crystal; space group; case; functional; remark; result; observed
NbVCN; #156; -; r²SCAN; without LO-TO splitting; highest phonon wavenumber at q = 0 (without LO–TO splitting) 689 cm-1; -
BaGaGeH; P3m1; -; GGA-PBEsol; -; bulk modulus B0 49 GPa; -
wurtzite GaN; P63mc; -1.5% biaxial strain in the (0001) plane; HSE06@PBE; -; calculated band-gap energy 3.29 eV; unstrained GaN (wurtzite, P63mc): band gap = 3.45 eV (298 K)
HgZn₂Se₂Te; #156; -; GGA-PBEsol; -; "Voigt–Reuss–Hill shear modulus 20.66 GPa; VRH Young's modulus 54.97 GPa; c11 84.59 GPa; c12 38.95 GPa; c13 35.70 GPa; c33 97.83 GPa"; -
ordered In₀.₅Ga₀.₅N; #166; +2% uniaxial strain along [0001]; GGA-PBEsol; -; bulk modulus B0 189 GPa; -
SrGaSnH; #156; +1.6% biaxial strain in the (0001) plane; GGA-PBEsol; -; "c33 50.12 GPa; c44 31.28 GPa; strain-induced change in total energy 4.169 meV per atom; polycrystalline Poisson's ratio ν (Hill average) 0.180; polycrystalline longitudinal sound velocity 3.933 km/s; transverse elastic wave velocity in the polycrystal 2.457 km/s"; -
rock-salt sodium fluoride; #225; -2% uniaxial strain along [110]; GGA-PBE; -; calculated lowest direct bandgap 6.101 eV; unstrained NaF (Fm-3m): band gap = 11.5 eV
InGa₂N₃; #156; -; PET-OMAD-S (machine-learned potential); -; bulk modulus B0 157 GPa; -
CsI (caesium iodide); #225; -; LDA; -; calculated band-gap energy 3.67 eV; CsI (Pm-3m): band gap = 6.0 eV
Ta₂WN₃; #187; -; GGA-PBEsol; -; formation enthalpy -0.96 eV per atom; -
KO3Br; R3m; +2.4% biaxial strain in the (0001) plane; r²SCAN; -; "strain-induced change in total energy 2.385 meV per atom; average in-plane stress (σxx + σyy)/2 (tensile > 0) 1.002 GPa"; -
Cr3Si-type V₃Ge; -; -; GGA-PBEsol; -; formation enthalpy -0.39 eV per atom; formation enthalpy = -141.2 kJ/mol (cubic, 298 K)
cubic barium tin oxide; -; -; PET-OMAD-S (machine-learned potential); -; atomic volume 14.0 Å^3/atom; volume = 13.87 Å³/atom (diffraction)
diamond-cubic germanium; -; at 3 GPa; PET-OMAD-S (machine-learned potential); without LO-TO splitting; highest phonon wavenumber at q = 0 (without LO–TO splitting) 298 cm-1; Ge (diamond, Fd-3m) at ambient pressure: highest zone-centre phonon = 300.7 cm⁻¹ (single crystal, 298 K, Raman scattering)
delta-Ni2Al3; P-3m1; -; r²SCAN; -; ρλ product along [001] 20.89 10⁻¹⁶ Ω m²; -
ordered Sc₀.₅In₀.₅N; #156; -; GGA-PBEsol; -; formation enthalpy -0.91 eV per atom; -